DFT results

NbTaV₂O₈ (space group Imm2, #44), -2.4% uniaxial strain along [010]; PET-OMat-S (machine-learned potential); atomic volume: 11.4 A^3/atom
antifluorite rubidium sulphide (space group Fm3̄m, #225); PBE+D2; static dielectric constant κ: 5.4
Cu₂AsBr (space group P3m1, #156), +3% uniaxial strain along [11-20]; PBE; N(E) within ~0.2 eV of E_F: 0.405 states/eV per atom; mean magnitude of the group velocity on the Fermi surface: 4.650 10⁵ m/s; strain energy: 1.027 meV atom⁻¹; uniaxial stress (tension positive): 0.549 GPa
gallium antimonide (GaSb), +1.5% biaxial strain in the (001) plane; PBEsol; ρ_calc: 5.490 g/cm3; average nearest-neighbor distance: 2.660 Å; shortest bond length from Ga to its first coordination sphere: 2.660 Å; distance from gallium to the furthest atom in its first coordination sphere: 2.660 Å; out-of-plane strain ε_⊥ for the (001) orientation: -1.388 %; vs expt.: unstrained GaSb (zincblende, F-43m): density = 5610 kg/m³, or 5.61 g/cm³ (298 K)
gallium(III) nitride (GaN) (space group P6̄m2, #187), at 10 GPa; PET-OMat-S (machine-learned potential); atomic volume: 9.8 A^3/atom; vs expt.: GaN (P63mc) at ambient pressure: volume = 11.52 Å³/atom (diffraction)
SbScAl₂O₆ (space group R3, #146); SevenNet-0 (machine-learned potential); lowest ω_opt(Γ) (< 0 if imaginary): 96.77 cm-1
Pd₄ZrCaP₄ (space group C2/m, #12); PBEsol; N(E) within ~0.2 eV of E_F: 0.342 states/eV per atom
In4PSb3 (space group Pmm2); PBE; bulk modulus: 41 GPa
lithium metasilicate (Li₂SiO₃) (space group Cmc2₁, #36), -0.8% biaxial strain in the (100) plane; rigid-ion Morse (force field); atomic volume: 9.9 A^3/atom; vs expt.: unstrained Li2SiO3 (Cmc21): volume = 9.83 Å³/atom (298 K, diffraction)
VMoC (space group P3m1, #156), on the lattice of TaVC; PBE; N(E) within ~0.2 eV of E_F: 0.548 states/eV per atom; mean magnitude of the group velocity on the Fermi surface: 4.132 10⁵ m/s; direction-averaged Drude plasma frequency: 4.702 eV; ħω_p,ab: 4.508 eV; unscreened plasma frequency along c: 5.069 eV; direction-averaged ρλ: 10.21 10⁻¹⁶ Ω m²
Co₄WTi (space group F4̄3m, #216); MACE-MPA-0 (machine-learned potential); bulk modulus: 209 GPa
ZnCd₂Se₃ (space group P3m1, #156); Stillinger-Weber (force field); atomic volume: 25.9 A^3/atom
NbTaCs₂S₆ (space group Fm3̄m, #225); LDA (remark: doubtful: it includes the strain energy of another functional's geometry); ΔH_f: -1.25 eV/atom
rock-salt InAs (space group Fm-3m); PET-MAD-S 1.6 (machine-learned potential); atomic volume: 23.0 A^3/atom; vs expt.: InAs (F-43m): volume = 27.79 Å³/atom (diffraction)
NbTaP₂ (space group Imm2, #44); PBE; atomic volume: 15.9 A^3/atom
LuAP (LuAlO₃) (space group R3̄, #148); WC (remark: doubtful); directionally averaged hole effective mass (harmonic mean): 1.753 m_e